First-principles data

When SrFCl (P4/nmm) is measured, the C11 is 93.8 GPa (ultrasonic and Brillouin scattering) and the C12 is 29.6 GPa (ultrasonic and Brillouin scattering). Calculations on matlockite-type SrFCl in P4/nmm with DFT-PBEsol yield a shear modulus (Hill average) of 26.78 GPa, a Young's modulus (Hill average) of 69.11 GPa, an elastic constant C11 of 93.31 GPa, an elastic constant C12 of 29.15 GPa and an elastic constant C13 of 42.56 GPa.

As measured, Mo (Im-3m) has a shear modulus of 117 GPa (297 K), a Young's modulus of 329 GPa (fibre), a C11 of 460 GPa (bcc, single crystal, 298 K), a C12 of 176 GPa (bcc) and a C44 of 109.2 GPa (bcc, 298 K). With PET-OMAD-S (machine-learned potential), we obtain for Mo in Im-3m a shear modulus (Hill average) of 92.32 GPa, a Young's modulus (Hill average) of 247.5 GPa, an elastic constant C11 of 425.0 GPa, an elastic constant C12 of 175.3 GPa, an elastic constant C44 of 75.31 GPa and a highest zone-centre vibration of the computed cell of 218.7 cm⁻¹.

With DFT-PBEsol, we obtain for hcp La in P6_3/mmc, no. 194 (-1.5% isotropic strain within the (10-10) plane) a density of states within about 0.2 eV of the Fermi level of 1.742 states/eV per atom, a Drude plasma energy (mean over directions) of 5.416 eV, a resistivity times mean free path, ρλ (mean over directions) of 8.052 10⁻¹⁶ Ω m², an energy relative to the unstrained cell of 3.264 meV/atom and a mean in-plane stress, positive in tension of -0.975 GPa.

Calculations on AlBN2 in P-4m2, no. 115 with TPSS yield a volume of 8 Å³/atom.

Calculations on Al5CuMoW in P4/mmm, no. 123 with DFT-PBE yield a volume of 15 Å³/atom.

Calculations on ZnCS3 in R-3c, no. 167 with DFT-PBEsol yield a calculated band gap of 0.5 eV.

Calculations on TiTaRu2 in P4/mmm with DFT-r2SCAN yield a volume of 15 Å³/atom.

Calculations on InI in P63/mmc (on the lattice of LaI) with DFT-PBEsol yield a mean distance to the nearest neighbour of 3.268 Å and a mean distance from the In site to its 6 nearest neighbours of 3.268 Å.

With LAK, we obtain for PbBe2P2 in P-3m1 an energy of formation of -0.1 eV/atom.

Calculations on AlLa2Cu3O6 in C2/m, no. 12 with DFT-PBEsol (remark: doubtful: the cell and its end members may not have kept one structure) yield an energy of mixing from CuAlO2 and CuLaO2 in the R-3m structure of 107.6 meV/atom.

Calculations on HfZrGeSi in P4/mmm with MACE-MPA-0 (machine-learned potential) yield an elastic constant C44 of 32.12 GPa, a Poisson's ratio (Hill average) of 0.271, a longitudinal speed of sound in a polycrystal of 4.894 km/s, a transverse speed of sound in a polycrystal of 2.743 km/s and an elastic Debye temperature of 336.6 K.

Calculations on Rb4IBr3 in Pm-3m, no. 221 with DFT-PBEsol yield a longitudinal speed of sound in a polycrystal of 2.489 km/s, a transverse speed of sound in a polycrystal of 1.359 km/s and an elastic Debye temperature of 129.4 K.

With GFN1-xTB (tight binding), we obtain for rock-salt PbSe in Fm-3m, no. 225 (under uniaxial strain of -3% in the [001] direction, other dimensions fixed) an energy relative to the unstrained cell of 23.13 meV/atom and a uniaxial stress, positive in tension of -10.01 GPa.

With DFT-PBE, we obtain for Zn2HgSeTe2 in I-4m2, no. 119 a calculated band gap of 0.2 eV.

With DFT-r2SCAN, we obtain for α-Sn in Fd-3m, no. 227 a density of states within about 0.2 eV of the Fermi level of 0.025 states/eV per atom.

Calculations on L10 TiGa in P4/mmm with PET-OMAD-S (machine-learned potential) yield a shear modulus (Hill average) of 61.32 GPa, a Young's modulus (Hill average) of 156.0 GPa, an elastic constant C11 of 175.6 GPa, an elastic constant C12 of 71.56 GPa, an elastic constant C13 of 87.46 GPa and an elastic constant C33 of 185.0 GPa.

When NaI (Fm-3m) is measured, the shear modulus is 8.5 GPa (polycrystal, 298 K), the Young's modulus is 22 GPa, the C11 is 30.25 GPa (NaCl structure, single crystal, 298 K, adiabatic, ultrasonic), the C12 is 9.12 GPa (cubic, single crystal), the C44 is 7.33 GPa (single crystal, 300 K) and the Poisson's ratio is 0.27 (cubic, 293 K, polycrystal average from single-crystal data). Calculations on NaI in Fm-3m with DFT-PBEsol yield a shear modulus (Hill average) of 9.21 GPa, a Young's modulus (Hill average) of 23.47 GPa, an elastic constant C11 of 36.61 GPa, an elastic constant C12 of 7.63 GPa, an elastic constant C44 of 6.75 GPa and a Poisson's ratio (Hill average) of 0.274.

In the lab, MgB2 (P6/mmm) shows a volume of 9.68 Å³/atom (diffraction). With WC, we obtain for AlB2-type MgB2 a volume of 10 Å³/atom.

As measured, NaBr (Fm-3m) has a band gap of 7.1 eV. Calculations on rock-salt NaBr with GW (G₀W₀@PBE) yield a calculated smallest direct gap of 6.621 eV.

With DFT-PBEsol, we obtain for alpha-Zr (4 GPa) (remark: without LO-TO splitting) a top optical phonon of 180 cm-1.

With MACE-MPA-0 (machine-learned potential), we obtain for Sn2Cu3Ni3 in P-6m2, no. 187 an energy of formation of -0.1 eV/atom.

Measurements on unstrained SiC (6-layer polytype, P63mc) find a volume of 10.36 Å³/atom (diffraction). With Tersoff (force field), we obtain for 6H-SiC in P6_3mc, no. 186 (uniaxial strain ε = +1.5% along [0001]) a volume of 10 Å³/atom.

When InSb (F-43m) is measured, the volume is 34.12 Å³/atom (diffraction). Calculations on zinc-blende InSb in F-43m, no. 216 with TPSS yield a volume of 36 Å³/atom.

Measurements on LiI (Fm-3m) find a shear modulus of 10.89 GPa (NaCl structure, polycrystal, 298 K, Voigt-Reuss-Hill average of single-crystal constants, from single-crystal elastic constants), a Young's modulus of 27.45 GPa (NaCl structure, polycrystal, 298 K, Voigt-Reuss-Hill average of single-crystal constants, from single-crystal elastic constants), a C11 of 28.5 GPa (NaCl type, 298 K, adiabatic), a C12 of 14 GPa (rock salt, single crystal) and a C44 of 14.07 GPa (NaCl type, single crystal, 295 K). With DFT (LDA), we obtain for rock-salt LiI a hole mass (harmonic mean over directions) of 0.714 m_e, a shear modulus (Hill average) of 17.13 GPa, a Young's modulus (Hill average) of 42.13 GPa, an elastic constant C11 of 49.27 GPa, an elastic constant C12 of 14.31 GPa and an elastic constant C44 of 16.91 GPa.